{"compound": "VCoSi", "space_group": "No. 216", "system": "+3% uniaxial strain along [001], other dimensions held", "method": "PET-OMat-S+D3(BJ) (machine-learned potential)", "remark": "without LO-TO splitting", "highest zone-center phonon [cm⁻¹]": 365}
{"compound": "PbS", "system": "2D sheet", "method": "PBEsol", "remark": "without LO-TO splitting", "highest zone-center phonon [cm⁻¹]": 268}
{"compound": "ScAl5N6", "space_group": "P3m1", "method": "PET-OMat-S (machine-learned potential)", "remark": "without LO-TO splitting", "highest zone-center phonon [cm⁻¹]": 822}
{"compound": "NaLiNb2S6", "space_group": "R3", "method": "PBE", "remark": "without LO-TO splitting", "highest zone-center phonon [cm⁻¹]": 443}
{"compound": "GaSb-I", "system": "on the lattice of AlSb", "method": "PET-MAD-S 1.6 (machine-learned potential)", "remark": "without LO-TO splitting", "highest zone-center phonon [cm⁻¹]": 215, "measured": "unstrained GaSb (zinc blende, F-43m): highest zone-centre phonon = 225.6 cm⁻¹ (Raman scattering)"}
{"compound": "rock salt NaH", "system": "+1% biaxial strain in the (001) plane", "method": "PBE+D3(BJ)", "remark": "doubtful; without LO-TO splitting", "highest zone-center phonon [cm⁻¹]": 628, "measured": "unstrained NaH (Fm-3m): highest zone-centre phonon = 500.3 cm⁻¹ (powder, zone-centre TO phonon)"}
{"compound": "WC-type MoN", "method": "MACE-MPA-0 (machine-learned potential)", "remark": "without LO-TO splitting", "highest zone-center phonon [cm⁻¹]": 520}
{"compound": "Pt2Si", "space_group": "No. 139", "system": "+3.6% uniaxial strain along [100], other dimensions held", "method": "CHGNet 0.3.0 (machine-learned potential)", "remark": "without LO-TO splitting", "highest zone-center phonon [cm⁻¹]": 208}
{"compound": "ordered Cd0.5Zn0.5Se", "space_group": "No. 186", "system": "on the lattice of HgZnSe2", "method": "PET-MAD-S 1.6 (machine-learned potential)", "remark": "without LO-TO splitting", "highest zone-center phonon [cm⁻¹]": 229}
{"compound": "Ba2TiSnO6", "space_group": "Fm-3m", "method": "PET-OMat-S (machine-learned potential)", "remark": "without LO-TO splitting", "highest zone-center phonon [cm⁻¹]": 709}
{"compound": "TaW", "space_group": "No. 65", "system": "+1.2% biaxial strain in the (001) plane", "method": "rev-vdW-DF2", "remark": "without LO-TO splitting", "highest zone-center phonon [cm⁻¹]": 192}
{"compound": "rock-salt AlAs", "space_group": "Fm-3m", "method": "GFN1-xTB (tight binding)", "remark": "without LO-TO splitting", "highest zone-center phonon [cm⁻¹]": 231, "measured": "AlAs (zinc blende, F-43m): highest zone-centre phonon = 363 cm⁻¹ (Raman)"}
{"compound": "SrHgPBr", "space_group": "No. 25", "method": "PET-OMAD-S+D3(BJ) (machine-learned potential)", "remark": "without LO-TO splitting", "highest zone-center phonon [cm⁻¹]": 344}
{"compound": "ordered NaAuTe0.5Se0.5", "space_group": "No. 99", "system": "at 1 GPa", "method": "PBEsol", "remark": "without LO-TO splitting", "highest zone-center phonon [cm⁻¹]": 181}
{"compound": "B2 ScIr", "method": "PBEsol", "remark": "without LO-TO splitting", "highest zone-center phonon [cm⁻¹]": 214}
{"compound": "ordered ZnS0.5Te0.5", "space_group": "No. 115", "method": "PBE", "remark": "without LO-TO splitting", "highest zone-center phonon [cm⁻¹]": 248}
{"compound": "TiHf2NbSe8", "space_group": "No. 35", "method": "MACE-MPA-0 (machine-learned potential)", "remark": "without LO-TO splitting", "highest zone-center phonon [cm⁻¹]": 213}
{"compound": "SrPd5", "space_group": "No. 191", "method": "PET-OMAD-S (machine-learned potential)", "remark": "without LO-TO splitting", "highest zone-center phonon [cm⁻¹]": 254}
{"compound": "ordered In0.6Al0.4P", "space_group": "No. 44", "method": "GFN1-xTB (tight binding)", "remark": "without LO-TO splitting", "highest zone-center phonon [cm⁻¹]": 400}
{"compound": "ordered ZnSe0.5Te0.5", "space_group": "No. 156", "system": "+1% uniaxial strain along [0001]", "method": "PBE", "remark": "without LO-TO splitting", "highest zone-center phonon [cm⁻¹]": 193}
{"compound": "Nb2S5", "space_group": "No. 139", "method": "SevenNet-l3i5 (machine-learned potential)", "remark": "without LO-TO splitting", "highest zone-center phonon [cm⁻¹]": 480}
{"compound": "MoSe2", "system": "2D sheet, +0.5% uniaxial strain along a shortest lattice vector", "method": "GFN1-xTB (tight binding)", "remark": "without LO-TO splitting", "highest zone-center phonon [cm⁻¹]": 302}
{"compound": "RuCo3", "space_group": "Cmmm", "method": "MACE-MPA-0 (machine-learned potential)", "remark": "without LO-TO splitting", "highest zone-center phonon [cm⁻¹]": 208}
{"compound": "beta-CuCl", "system": "+0.8% uniaxial strain along [1-100]", "method": "revPBE", "remark": "without LO-TO splitting", "highest zone-center phonon [cm⁻¹]": 219, "measured": "unstrained CuCl (F-43m): highest zone-centre phonon = 173 cm⁻¹ (single crystal, 80 K, Raman)"}
{"compound": "MgCuZn2O4", "space_group": "No. 6", "method": "MACE-MPA-0 (machine-learned potential)", "remark": "without LO-TO splitting", "highest zone-center phonon [cm⁻¹]": 508}
{"compound": "ordered In0.25Al0.75", "space_group": "No. 187", "system": "on the lattice of CdAl3", "method": "LDA", "remark": "without LO-TO splitting", "highest zone-center phonon [cm⁻¹]": 332}
{"compound": "IrCoNiAl3", "space_group": "No. 156", "method": "MACE-MPA-0 (machine-learned potential)", "remark": "without LO-TO splitting", "highest zone-center phonon [cm⁻¹]": 338}
{"compound": "ordered Cd0.8Mg0.2S0.6Te0.4", "space_group": "No. 107", "method": "MACE-MPA-0 (machine-learned potential)", "remark": "without LO-TO splitting", "highest zone-center phonon [cm⁻¹]": 294}
{"compound": "ZrSi5N8", "space_group": "No. 6", "method": "GFN1-xTB (tight binding)", "remark": "without LO-TO splitting", "highest zone-center phonon [cm⁻¹]": 948}
{"compound": "NaAlPb", "space_group": "No. 129", "method": "SevenNet-l3i5 (machine-learned potential)", "remark": "without LO-TO splitting", "highest zone-center phonon [cm⁻¹]": 184}
{"compound": "LiInPCl", "space_group": "No. 160", "system": "at 4 GPa", "method": "PBE+D3(BJ)", "remark": "without LO-TO splitting", "highest zone-center phonon [cm⁻¹]": 317}
{"compound": "phenacite-type Ge3N4", "method": "PBEsol", "remark": "without LO-TO splitting", "highest zone-center phonon [cm⁻¹]": 890, "measured": "Ge3N4 (Fd-3m): highest zone-centre phonon = 854 cm⁻¹ (polycrystal, Raman)"}